| formula | symmetry | system | functional | remark | result | lab value |
|---|---|---|---|---|---|---|
| Rb2C2O4 | Pbam | - | hybrid DFT (HSE06) | - | calculated direct band gap 4.69 eV | - |
| AgLi2F4 | C2/c | - | DFT (r2SCAN) | - | maximum on-site magnetic moment 0.57 Bohr magnetons; μ0M 0.00 T; energy change from FM to the most stable non-FM ordering -5 meV per magnetic atom | - |
| RbBiTe2 | R-3m | - | hybrid DFT (HSE06) | - | calculated VBM–CBM gap 1.55 eV | - |
| SrCsBr2Cl | Cmcm | - | r²SCAN+rVV10 | - | ρ_calc 3.76 g/cm3; energy relative to the most stable decomposition products 25 meV atom⁻¹; cohesive energy per atom 3.83 eV atom⁻¹ | - |
| RbNiCl3 (rubidium nickel chloride) | Pm-3m | - | r²SCAN+rVV10 | - | net spin moment 0.00 Bohr magnetons per atom | - |
| TcMnNa2O4 | P2/m | - | r²SCAN+U | the magnetic order is undecided | net spin moment 0.00 Bohr magnetons per atom | - |
| AuIBr | P-1 | - | optB86b-vdW | - | ρ_calc 6.98 g/cm3 | - |
| WScC2 | I4_1/amd | - | DFT (PBE) | - | average volume per atom 11.0 A^3/atom | - |
| LiN | Pmmm | - | DFT (r2SCAN) | - | net spin moment 0.00 Bohr magnetons per atom | - |
| YCuGeS3 | Cmcm | - | hybrid DFT (HSE06) | - | calculated direct band gap 2.30 eV; ρ_calc 4.46 g/cm3; energy relative to the most stable decomposition products 178 meV atom⁻¹ | - |
| Ca2Fe2O5 (dicalcium ferrite) | Ima2 | - | r²SCAN+rVV10 | - | net spin moment 0.00 Bohr magnetons per atom | - |
| MgCo7 | Fm-3m | - | DFT (r2SCAN) | - | maximum on-site magnetic moment 1.96 Bohr magnetons; μ0M 1.52 T; unsigned degree of spin polarisation at EF 66 %; energy change from FM to the most stable non-FM ordering 140 meV per magnetic atom | - |
| Cr2Te3 (chromium(III) telluride) | Ia-3 | - | DFT (r2SCAN) | - | net spin moment 1.20 Bohr magnetons per atom | Cr2Te3 (P-31c): net moment 0.8 μB/atom (from magnetisation measurements) |
| InHg2AgSe4 | I-42m | - | r²SCAN+rVV10 | - | ΔHf -0.36 eV atom⁻¹ | - |
| PbHgBa | P6_3/mmc | - | r²SCAN+rVV10 | - | net spin moment 0.00 Bohr magnetons per atom | - |
| Li2MoO4 (dilithium molybdate) | I-4 | - | DFT (r2SCAN) | - | net Bader charge of oxygen -1.13 e | - |
| Co7Ce3P5 | I-4m2 | - | DFT (r2SCAN) | - | calculated VBM–CBM gap 0.00 eV | - |
| CaCdZn | P-6m2 | - | PBEsol, harmonic | - | lowest non-acoustic phonon frequency at Γ using the PBEsol functional (negative values denote imaginary modes) 92 cm⁻¹; highest zone-centre vibrational frequency in PBEsol neglecting LO–TO splitting 158 cm⁻¹; minimum phonon wavenumber over wave vectors that double the unit cell (DFT-PBEsol, negative when imaginary) -41 cm⁻¹; largest imaginary phonon frequency from PBEsol (shown as negative, 0 if none) -41 cm⁻¹; PBEsol highest phonon frequency ω_max 211 cm⁻¹ | - |
| Al2Pt2IrMn2 | I4/mmm | - | DFT (r2SCAN) | - | ρ_calc 12.27 g/cm3; cohesive energy per atom 5.40 eV atom⁻¹; DOS at EF 0.283 per eV per atom | - |
| Mn3O5 | Cmcm | - | r²SCAN+U | - | net spin moment 1.38 Bohr magnetons per atom | - |
| SnTlLi5 | R3m | - | DFT (r2SCAN) | - | average volume per atom 18.3 A^3/atom | - |
| Fe3Mg3O8 | R-3m | - | r²SCAN+U | the magnetic order is undecided | maximum on-site magnetic moment 3.74 Bohr magnetons; μ0M 0.48 T; unsigned degree of spin polarisation at EF 99 %; energy change from FM to the most stable non-FM ordering -66 meV per magnetic atom | - |
| In2Co9Lu3 | Cmmm | double counting: fixed, kelvin: 600 | PBEsol+DMFT at 600 K with a fixed double counting, paramagnetic | - | gap in the paramagnetic DMFT spectral function 0.0 eV; mass enhancement m*/m from DFT+DMFT 2.2; Sommerfeld coefficient γ per formula unit from DMFT 160.7 mJ/(mol K²); largest dynamically screened local magnetic moment along a single axis in the paramagnetic phase (DMFT) 0.7 Bohr magnetons; largest instantaneous local magnetic moment along one axis from DMFT 1.59 Bohr magnetons | - |
| In5Ag15Gd4 | Cm | - | DFT (r2SCAN) | - | average volume per atom 20.5 A^3/atom | - |